Computed values

r2SCAN+D4 gives SbO2 (Pna21) an average volume per atom of 13 A^3/atom. In experiments on SbO2 (Pna21), the volume is 12.90 Å³/atom (diffraction).